First-principles data

1. RuSb (Pnma): RPBE lattice constant a 5.9299 Å, lattice constant b 3.8952 Å, lattice constant c 6.6477 Å [measured: a = 5.961, b = 3.702, c = 6.58 Å (diffraction, on the paper's own axes)]
2. C15 Ir₂La: DFT-r2SCAN lattice constant a 7.703 Å [measured: a = 7.686 Å (C15 Cu2Mg type)]
3. rutile TiO₂ codoped with 1 Pb_Ti and 2 Ta_Ti per 8 f.u., lowest arrangement found, stress-free, space group Cm, the ideal rutile cell's axes a ≤ b: DFT-PBEsol (remark: not checked against measurements) lattice constant a 4.988 Å, lattice constant b 4.988 Å, lattice constant c 3.078 Å, volume per formula unit 37.79 Å³, largest deviation of a cell angle from 90° 9.0 degrees
4. titanium-doped rocksalt Al₀.₆₇Sc₀.₃₃N, dopant site fraction 12.5%, compensating cation-vacancy site fraction 4.17%, stress-free, one quasi-random Al24Sc16Ti6N48 cell: DFT-PBEsol (remark: not checked against measurements) lattice constant a 4.235 Å
5. HfO₂ in the polar orthorhombic Pca2_1 structure with Al replacing 6.25% and Ti replacing 3.12% of the cations, charge-balanced by vacancies on 1.56% of the O sites, stress-free, one quasi-random Hf29Al2TiO63 cell: r2SCAN+rVV10 (remark: not checked against measurements) lattice constant a 5.226 Å, lattice constant b 4.986 Å, lattice constant c 5.029 Å
6. orthorhombic NiYSi (No. 62), axes b < a < c: DFT-r2SCAN lattice constant a 6.875 Å, lattice constant b 4.143 Å, lattice constant c 7.146 Å [measured: a = 6.865, b = 4.154, c = 7.201 Å (Guinier powder X-ray diffraction, on the paper's own axes)]
7. rocksalt-structured Al₀.₆₇Sc₀.₃₃N with substitutional Ga at a cation fraction of 16.7%, stress-free, one quasi-random Al24Sc16Ga8N48 cell: r2SCAN+rVV10 lattice constant a 4.239 Å
8. Ruddlesden-Popper Sr2TiO4 with 2 La for Sr and 2 Al for Ti in 4 formula units, lowest arrangement found, stress-free, space group Pmma, the ideal Ruddlesden-Popper cell's axes a ≤ b: DFT (LDA) (remark: not checked against measurements) lattice constant a 3.761 Å, lattice constant b 3.761 Å, lattice constant c 12.442 Å, volume per formula unit 88.00 Å³, mean bond angle at the anions that join octahedra 173.1 degrees, largest deviation of a cell angle from 90° 0.1 degrees
9. wurtzite GaN with Mg on 12.5% of the cation sites and Zr on 12.5% of the cation sites, stress-free, one quasi-random Ga36Mg6Zr6N48 cell: DFT-r2SCAN (remark: not checked against measurements) lattice constant a 3.269 Å, lattice constant c 5.209 Å
10. Cd-substituted ZnO in the layered hexagonal phase, kept flat, with Cd at 41.7% cation-site occupancy, stress-free, one quasi-random Zn28Cd20O48 cell: DFT (LDA) (remark: not checked against measurements) lattice constant a 3.540 Å, lattice constant c 4.565 Å
11. Sr₂TiO₄ in the Ruddlesden-Popper structure with 2 substitutional Sn on the Ti sublattice per 4-formula-unit cell, lowest arrangement found, stress-free, space group P21/c, the ideal Ruddlesden-Popper cell's axes a ≤ b: DFT (LDA) (remark: not checked against measurements) lattice constant a 3.931 Å, lattice constant b 3.931 Å, lattice constant c 12.358 Å, volume per formula unit 95.50 Å³, mean bond angle at the anions that join octahedra 174.6 degrees
12. In-substituted AlN in the layered hexagonal phase, kept flat, with In at 8.33% cation-site occupancy, clamped to the wurtzite phase's (0001) plane at +3% biaxial strain, one quasi-random Al44In4N48 cell: DFT (LDA) (remark: not checked against measurements) lattice constant a 3.215 Å, lattice constant c 4.323 Å